Computed values

| Compound | Symmetry | System | Theory | Remark | Result | measured |
|---|---|---|---|---|---|---|
| Ir2S7 | Pmmn | - | r2SCAN+rVV10 | - | density 5.19 g/cm³; formation energy with respect to competing phases 22 meV atom⁻¹; cohesive energy per atom 4.43 eV per atom | - |
| hexagonal AlB8NbTa2 | P6/mmm, hexagonal | - | DFT-r2SCAN | - | compression modulus 261 GPa | - |
| tetragonal Cu2InY2 | P4/mbm, tetragonal | - | DFT-r2SCAN | - | shear modulus of elasticity 33 GPa; Young's modulus (Y) 87 GPa | - |
| hexagonal Ir6MnRe | P-6m2, hexagonal | - | r2SCAN, from the Fermi surface | - | ⟨ωp⟩ 4.15 eV | - |
| CuAu-ordered Ga2AsP | P-4m2 | - | QSGW with the vertex | - | Eg (QSGW with vertex corrections) 2.11 eV; minimum direct band gap from QSGW with vertex corrections 2.11 eV | Ga2AsP (alloy, F-43m): band gap = 2.0 eV (300 K); GaP0.5As0.5 (alloy, F-43m): smallest direct gap = 2.04 eV (polycrystal, 1e+17 carriers per cm³, 300 K, electroreflectance) |
| cubic AlNY3 | Pm-3m, cubic | C interstitial (C_i) | DFT-r2SCAN | - | C–host binding energy for a single guest atom -0.31 eV; change in cell volume induced by one extra carbon atom 4.5 Å^3; C-induced change in net cell magnetic moment (one atom added) 0.00 μ_B | - |
| HgCdTeS | I212121 | - | r2SCAN+rVV10 | - | density 6.62 g/cm³; formation energy with respect to competing phases 78 meV atom⁻¹; cohesive energy per atom 2.31 eV per atom | - |
| In2(CN2)3 | R-3c | - | r2SCAN+rVV10 | - | density 3.80 g/cm³; formation energy with respect to competing phases 1 meV atom⁻¹; cohesive energy per atom 5.26 eV per atom | - |
| tetragonal Ga2SiTe | I-42d, tetragonal | - | the study of doping limits (r2SCAN, against HSE06's band edges) | - | CBM energy minus n-type Fermi-level pinning energy 0.50 eV; p-type pinning energy relative to the VBM 0.06 eV; lower of the two doping limits, each measured into the gap from its band edge 0.06 eV | - |
| tetragonal SiTbTi | P4/nmm, tetragonal | - | DFT-PBEsol | - | density 6.49 g/cm³; formation energy with respect to competing phases 16 meV atom⁻¹; DOS(EF) 1.18 per eV per atom | - |
| CeYbSe3 | Cmcm | - | r2SCAN+rVV10 | - | highest magnetic moment on any atom 0.75 μ_B; saturation magnetic polarisation Js 0.00 T; absolute spin polarisation at the Fermi level 0.00 % | - |
| rhombohedral Sb2SnTe4 | R-3m, rhombohedral | - | vdW-DF3-opt2 | - | total magnetic moment per atom 0.0 Bohr magnetons per atom | - |
| orthorhombic Cs2O4Te | Pnma, orthorhombic | - | r2SCAN+rVV10 | - | formation energy -1.6 eV per atom | - |
| W7Mo | Im-3m | dilute Hf solute | DFT-r2SCAN | - | solution energy of Hf relative to its pure element -0.24 eV; hafnium solution energy E_sol at saturation 0.26 eV; volume change per Hf solute atom 3.5 Å^3 | - |
| triclinic Ag7Cd4CuS16Si4 | P1, triclinic | no spin | r2SCANh | - | volume per atom 22 Å3/atom | - |
| rhombohedral AsO3Sc | R3m, rhombohedral | - | G0W0@r2SCAN | - | computed minimum direct gap minus fundamental gap from G0W0, excluding exciton binding 0.32 eV | - |
| monoclinic NiO4Te | P21/c, monoclinic | - | DFT-HSE06 | - | computed band gap 2.8 eV | - |
| orthorhombic Hg2MoO6Se | Pbcm, orthorhombic | - | DFT-r2SCAN | - | formation energy -1.2 eV per atom | - |
| tetragonal FeTa8 | I4/mmm, tetragonal | - | DFT-r2SCAN | - | equilibrium crystal shape (ECS) elongation 1.01; flatness of the equilibrium crystal shape 1; weighted surface energy of the Wulff shape 2.64 J m-2; energy of formation of a 5 nm nanocrystal 0.379 eV per atom; particle sphericity from the Wulff construction 0.96 | - |
| hexagonal Cl2CsHgNO3 | P63/mmc, hexagonal | - | r2SCAN+rVV10 | - | volume per atom 21 Å3/atom | - |
| CuIn3As2Se2 | P-4m2 | (100) surface | DFT-r2SCAN | on the CuInAsSe side of (100), next to In and Se | r2SCAN dissociative adsorption energy of H2 (adjacent fragments) 0.37 eV | - |
| monoclinic CoO5RuSr | C2/c, monoclinic | - | DFT-r2SCAN | - | density 5.30 g/cm³; formation energy with respect to competing phases 41 meV atom⁻¹; cohesive energy per atom 5.12 eV per atom | - |
| Ba6Ga5N | R-3c | - | DFT-r2SCAN | - | volume per atom 32 Å3/atom | - |
| tetragonal Fe3Mn | P4/mmm, tetragonal | (102) surface | DFT-r2SCAN | - | workfunction 4.6 eV | - |